Relaxed structures from a DFT study of In2O3 (Ia-3) with Nb on 3.12% of the In sites (9.5×10²⁰ cm⁻³); periodic array of neutral dopants, site beside 6 O, at the undoped r2SCAN lattice

They can include metastable forms, forms that only their symmetry keeps from distorting, and reference structures, such as a clean host or a free molecule. Many lattices were held, and may come from another functional.

A doped cell (31 In, 1 Nb and 48 O atoms), relaxed in r2SCAN on the undoped crystal's lattice:
80
Lattice="10.1568 0 0 0 10.1568 0 0 0 10.1568" pbc="T T T"
In 0.011 0.025 0.014
In 2.535 2.867 0.013
In 0.025 5.104 0.005
In 5.059 5.064 0.025
In 7.629 7.305 0.036
In 2.553 7.963 0.008
In 5.075 10.143 0.009
O 3.654 1.334 0.971
O 6.52 3.741 0.971
O 1.439 6.423 0.965
O 8.743 8.837 0.974
O 9.171 1.458 1.32
O 0.954 3.661 1.326
O 6.061 6.495 1.307
O 4.114 8.724 1.336
O 6.413 0.966 1.425
O 3.738 4.095 1.439
O 8.83 6.048 1.401
O 1.341 9.191 1.429
In 5.081 2.532 2.208
In 0.015 7.629 2.205
In 2.884 0 2.539
In 7.953 0 2.539
In 2.2 5.078 2.539
In 7.295 5.078 2.539
In 0.015 2.527 2.873
In 5.081 7.624 2.87
O 1.341 0.966 3.649
O 3.738 6.062 3.64
O 4.114 1.432 3.742
O 8.83 4.109 3.677
O 6.413 9.191 3.654
O 6.061 3.662 3.772
O 0.954 6.496 3.752
O 9.171 8.698 3.758
O 8.743 1.319 4.105
O 1.439 3.734 4.113
O 6.52 6.416 4.108
O 3.654 8.822 4.107
In 7.629 2.852 5.042
In 5.075 0.013 5.069
In 2.553 2.194 5.071
In 0.025 5.052 5.073
In 5.059 5.093 5.054
In 2.535 7.289 5.066
In 7.59 7.965 5.08
In 0.011 10.132 5.064
O 6.497 1.397 6.071
O 3.703 3.736 6.058
O 1.425 8.812 6.063
O 8.576 6.28 6.211
O 0.96 1.427 6.392
O 4.097 6.498 6.411
O 6.045 8.758 6.414
O 3.731 0.966 6.502
O 9.118 3.696 6.469
O 1.294 6.05 6.511
O 8.816 9.122 6.512
O 6.493 4.217 6.609
In 5.045 2.508 7.305
In 0.026 7.634 7.31
In 2.197 0 7.618
In 7.287 0 7.618
In 2.875 5.078 7.618
Nb 7.919 5.078 7.618
In 0.026 2.523 7.925
In 5.045 7.649 7.93
O 6.493 5.94 8.626
O 8.816 1.035 8.724
O 1.294 4.107 8.724
O 3.731 9.191 8.733
O 6.045 1.399 8.821
O 4.097 3.658 8.824
O 9.118 6.461 8.766
O 0.96 8.73 8.843
O 8.576 3.877 9.024
O 1.425 1.345 9.172
O 3.703 6.421 9.177
O 6.497 8.76 9.164
In 7.59 2.191 10.155
